GaHgMn2 (P4/mmm, No. 123) | MS-B86bl | net spin moment 1.55 μB per atom
AuTa4 (Fmmm, No. 69) | GGA-PBEsol | volume per atom 17.5 Å³ per atom
Co4N (Pm-3m), at 16 GPa | DFT-LDA | density of states within about 0.2 eV of the Fermi energy 1.433 states/eV per atom | DOS spin polarization near E_F -66.69 % | largest on-site spin moment 1.813 μ_B; vs experiment: Co4N (Pm-3m): ordered moment 1.75 μB (film, for Co, 17 K, polarised neutron reflectivity at 0.5 T)
CuHfScSe4 (Imma, No. 74) | SCAN+rVV10 (remark: doubtful: it includes the strain energy of another functional's geometry) | ΔH_f -1.36 eV atom⁻¹
Bi2LiO6Os (R3, No. 146) | AM05 (remark: doubtful: the smearing may have much effect on the result) | largest on-site spin moment 1.398 μ_B
Rh3Au5 (I-4m2) | PET-OMat-S (machine-learned potential) | polycrystalline shear modulus in the Voigt-Reuss-Hill approximation 40.39 GPa | aggregate Young's modulus Y (VRH) 111.8 GPa | elastic stiffness c11 192.5 GPa | elastic stiffness c12 155.0 GPa | elastic stiffness c13 140.4 GPa | elastic stiffness c33 196.2 GPa
C3Si (Pmma, No. 51), biaxially strained by +1.5% in the (001) plane | DFT-LDA | volume per atom 8.1 Å³ per atom
BaIn2O4 (R-3m, No. 166) | HSE06+D3 | lattice parameter along the a axis 3.841 Å | c 27.91 Å | ρ_calc 6.021 g/cm3 | average nearest-neighbor distance ⟨d_NN⟩ 2.108 Å | shortest bond length from Ba to its first coordination sphere 2.630 Å | maximum first-shell bond length around barium 2.630 Å